At the vdW-DF-C09 level, ordered Ge₀.₅Si₀.₅O₂ (C2) (C2 order with 12% unlike pairs) (remark: doubtful: it includes the strain energy of another functional's geometry) shows an energy relative to the C2 order with 75% unlike pairs of -16.67 meV/atom.

According to SCAN, Ga₂InO₆Sc (R3) has a theoretical smallest direct gap of 3.247 eV.

According to LAK, lithium niobate (Pm3̄m) has a theoretical smallest direct gap of 3.088 eV. Experiment gives LiNbO3 (R3c) a smallest direct gap of 4.3 eV (single crystal, 298 K, direct transition).

At the r2SCAN+D3(BJ) level, TaVO5 (Pmn21) (+1.6% biaxial strain in the (010) plane, other dimensions held) shows an energy relative to the unstrained cell of 8.891 meV/atom and a mean in-plane stress, positive in tension of 6.595 GPa.

According to PBE+U, ε-Ag2V4O11 (C2/m) has a volume of 13 Å³/atom. When Ag2V4O11 (C2/m) is measured, the volume is 12.13 Å³/atom (diffraction).

At the rev-vdW-DF2 level, MoSi₆W₂ (C222) (-0.5% biaxial strain in the (001) plane) shows a volume of 13 Å³/atom.

According to DFT (PBEsol), AuCuO₈Re₂ (I4̄) has an electron effective mass of 0.97 m_e.

According to DFT (PBE), MoN₃Ti₂ (I4/mmm) has a volume of 10 Å³/atom.

At the r2SCAN meta-GGA level, titanium dioxide (Fm3̄m) (on the lattice of HfO2) shows a hole mass (harmonic mean over directions) of 0.574 m_e. When unstrained TiO2 (anatase, I41/amd) is measured, the hole mass is 0.8 m_e.

At the GLLB-SC level, rhombohedral BaTiO3 (R3m) (remark: doubtful) shows a hole mass (harmonic mean over directions) of 1.432 m_e.

According to PET-MAD-S 1.6 (machine-learned potential), HfSi₄TaTi₂ (Pmmm) (remark: without LO-TO splitting) has a highest zone-center phonon of 382 cm-1.

According to DFT (PBEsol), elpasolite CLLC (at 4 GPa) has a theoretical smallest direct gap of 4.876 eV.